First-principles data

orthorhombic In2AlN3 (Cmc21, orthorhombic) | AFQMC on the volume (with the RPA's size correction) | bulk modulus from auxiliary-field quantum Monte Carlo: 167.4 GPa | V0 (AFQMC): 13.56 Å3/atom | AFQMC volume correction: -0.2 %
tetragonal tribarium silicate (I4/mcm, tetragonal) | AFQMC on the volume (with the RPA's size correction) | bulk modulus from auxiliary-field quantum Monte Carlo: 83.5 GPa | V0 (AFQMC): 16.52 Å3/atom | AFQMC volume correction: -1.0 % [observed: volume 16.62 Å³/atom (diffraction)]
hexagonal yttrium oxycyanamide (P63/mmc, hexagonal) | AFQMC on the volume (with the RPA's size correction and r²SCAN's curve) | bulk modulus from auxiliary-field quantum Monte Carlo: 128.9 GPa | V0 (AFQMC): 13.88 Å3/atom
trigonal SrBi2O6 (P-31m, trigonal) | AFQMC on the volume (with the RPA's size correction and r²SCAN's curve) | bulk modulus from auxiliary-field quantum Monte Carlo: 70 GPa | V0 (AFQMC): 15.77 Å3/atom [observed: volume 15.77 Å³/atom (diffraction)]
rhombohedral cadmium cyanamide (R-3m, rhombohedral) | AFQMC on the volume (with the RPA's size correction) | bulk modulus from auxiliary-field quantum Monte Carlo: 98.9 GPa | V0 (AFQMC): 13.05 Å3/atom | AFQMC volume correction: -1.2 % [observed: volume 13.10 Å³/atom (diffraction)]
chalcopyrite zinc silicon arsenide (I-42d, tetragonal) | AFQMC on the volume (with the RPA's size correction) | bulk modulus from auxiliary-field quantum Monte Carlo: 78.6 GPa | V0 (AFQMC): 21.48 Å3/atom | AFQMC volume correction: 0.1 %
monoclinic ScP5 (P21/m, monoclinic) | AFQMC on the volume (with the RPA's size correction) | bulk modulus from auxiliary-field quantum Monte Carlo: 74.5 GPa | V0 (AFQMC): 18.34 Å3/atom | AFQMC volume correction: -0.9 %
tetragonal Si2BP (I-42d, tetragonal) | AFQMC on the volume (with the RPA's size correction) | bulk modulus from auxiliary-field quantum Monte Carlo: 127.6 GPa | V0 (AFQMC): 15.17 Å3/atom | AFQMC volume correction: 0.3 %
tetragonal YBi(PO4)2 (I-4m2, tetragonal) | AFQMC on the volume (with the RPA's size correction) | bulk modulus from auxiliary-field quantum Monte Carlo: 140 GPa | V0 (AFQMC): 12.42 Å3/atom | AFQMC volume correction: -0.9 %
triclinic In2O(PO4) (P-1, triclinic) | AFQMC on the volume (with the RPA's size correction) | bulk modulus from auxiliary-field quantum Monte Carlo: 94.7 GPa | V0 (AFQMC): 12.35 Å3/atom | AFQMC volume correction: -1.5 % [observed: volume 12.28 Å³/atom (diffraction)]
trigonal SrZn2N2 (P-3m1, trigonal) | AFQMC on the volume (with the RPA's size correction) | bulk modulus from auxiliary-field quantum Monte Carlo: 120.5 GPa | V0 (AFQMC): 13.50 Å3/atom | AFQMC volume correction: 0.6 %
cubic Na2PtH6 (Fm-3m, cubic) | AFQMC on the volume (with the RPA's size correction and r²SCAN's curve) | bulk modulus from auxiliary-field quantum Monte Carlo: 37 GPa | V0 (AFQMC): 10.57 Å3/atom
ZnBeO2 (I-42d) | AFQMC on the volume (with the RPA's size correction) | bulk modulus from auxiliary-field quantum Monte Carlo: 158 GPa | V0 (AFQMC): 9.07 Å3/atom | AFQMC volume correction: 1.2 %
tetragonal YIn(PO4)2 (I-4m2, tetragonal) | AFQMC on the volume (with the RPA's size correction) | bulk modulus from auxiliary-field quantum Monte Carlo: 155 GPa | V0 (AFQMC): 11.40 Å3/atom | AFQMC volume correction: -1.0 %
trigonal CaZn2N2 (P-3m1, trigonal) | AFQMC on the volume (with the RPA's size correction) | bulk modulus from auxiliary-field quantum Monte Carlo: 136.9 GPa | V0 (AFQMC): 12.35 Å3/atom | AFQMC volume correction: 0.8 %
tetragonal MgBeTe2 (I-42d, tetragonal) | AFQMC on the volume (with the RPA's size correction) | bulk modulus from auxiliary-field quantum Monte Carlo: 48.7 GPa | V0 (AFQMC): 27.40 Å3/atom | AFQMC volume correction: -1.3 %
orthorhombic MgAlH5 (C2221, orthorhombic) | AFQMC on the volume (with the RPA's size correction) | bulk modulus from auxiliary-field quantum Monte Carlo: 51.6 GPa | V0 (AFQMC): 8.76 Å3/atom | AFQMC volume correction: -1.5 %
tetragonal NbBO4 (I41/amd, tetragonal) | AFQMC on the volume (with the RPA's size correction and r²SCAN's curve) | bulk modulus from auxiliary-field quantum Monte Carlo: 279.3 GPa | V0 (AFQMC): 8.79 Å3/atom [observed: volume 8.81 Å³/atom (diffraction)]
rhombohedral Al2(CN2)3 (R-3c, rhombohedral) | AFQMC on the volume (with the RPA's size correction) | bulk modulus from auxiliary-field quantum Monte Carlo: 97.5 GPa | V0 (AFQMC): 10.66 Å3/atom | AFQMC volume correction: 0.4 %
trigonal SrCd2As2 (P-3m1, trigonal) | AFQMC on the volume (with the RPA's size correction) | bulk modulus from auxiliary-field quantum Monte Carlo: 59.6 GPa | V0 (AFQMC): 25.40 Å3/atom | AFQMC volume correction: -1.8 %
γ-magnesium orthogermanate | AFQMC on the volume (with the RPA's size correction and r²SCAN's curve) | bulk modulus from auxiliary-field quantum Monte Carlo: 180.4 GPa | V0 (AFQMC): 10.04 Å3/atom [observed: bulk modulus 179 GPa (spinel, single crystal, 298 K, adiabatic), volume 10.01 Å³/atom (diffraction)]
cubic perovskite strontium stannate | AFQMC on the volume (with the RPA's size correction) | bulk modulus from auxiliary-field quantum Monte Carlo: 168.9 GPa | V0 (AFQMC): 13.24 Å3/atom | AFQMC volume correction: -1.0 % [observed: SrSnO3 (Pnma): volume 13.13 Å³/atom (diffraction)]
chalcopyrite MgSnAs2 (I-42d) | AFQMC on the volume (with the RPA's size correction) | bulk modulus from auxiliary-field quantum Monte Carlo: 56.1 GPa | V0 (AFQMC): 27.36 Å3/atom | AFQMC volume correction: -1.0 %
cubic CaSnF6 (Fm-3m, cubic) | AFQMC on the volume (with the RPA's size correction) | bulk modulus from auxiliary-field quantum Monte Carlo: 68.8 GPa | V0 (AFQMC): 18.57 Å3/atom | AFQMC volume correction: -0.7 %
ZnSO4 (Pnma) | AFQMC on the volume (with the RPA's size correction and r²SCAN's curve) | bulk modulus from auxiliary-field quantum Monte Carlo: 77.4 GPa | V0 (AFQMC): 11.42 Å3/atom [observed: volume 11.55 Å³/atom (diffraction)]
β-aluminum titanate (Cmcm, orthorhombic) | AFQMC on the volume (with the RPA's size correction) | bulk modulus from auxiliary-field quantum Monte Carlo: 201 GPa | V0 (AFQMC): 10.19 Å3/atom | AFQMC volume correction: 0.4 %
Na3PS4 (I-43m) | AFQMC on the volume (with the RPA's size correction) | bulk modulus from auxiliary-field quantum Monte Carlo: 29.6 GPa | V0 (AFQMC): 20.94 Å3/atom | AFQMC volume correction: 1.2 % [observed: Na3PS4 (P-421c): volume 21.44 Å³/atom (300 K, diffraction)]
monoclinic magnesium metaborate (C2/c, monoclinic) | AFQMC on the volume (with the RPA's size correction) | bulk modulus from auxiliary-field quantum Monte Carlo: 155.4 GPa | V0 (AFQMC): 7.81 Å3/atom | AFQMC volume correction: -0.1 %
chalcopyrite magnesium germanium arsenide | AFQMC on the volume (with the RPA's size correction) | bulk modulus from auxiliary-field quantum Monte Carlo: 63.3 GPa | V0 (AFQMC): 24.52 Å3/atom | AFQMC volume correction: -0.6 %
orthorhombic Ca2AsF (Pmmn, orthorhombic) | AFQMC on the volume (with the RPA's size correction) | bulk modulus from auxiliary-field quantum Monte Carlo: 54.7 GPa | V0 (AFQMC): 22.48 Å3/atom | AFQMC volume correction: 0.9 %
tetragonal ordered CuIn0.5Al0.5S2 (I-4, tetragonal) | AFQMC on the volume (with the RPA's size correction) | bulk modulus from auxiliary-field quantum Monte Carlo: 74.6 GPa | V0 (AFQMC): 19.76 Å3/atom | AFQMC volume correction: 0.1 %
antifluorite magnesium silicide | AFQMC on the volume (with the RPA's size correction) | bulk modulus from auxiliary-field quantum Monte Carlo: 58.4 GPa | V0 (AFQMC): 21.13 Å3/atom | AFQMC volume correction: -0.4 % [observed: bulk modulus 55 GPa, volume 21.22 Å³/atom (diffraction)]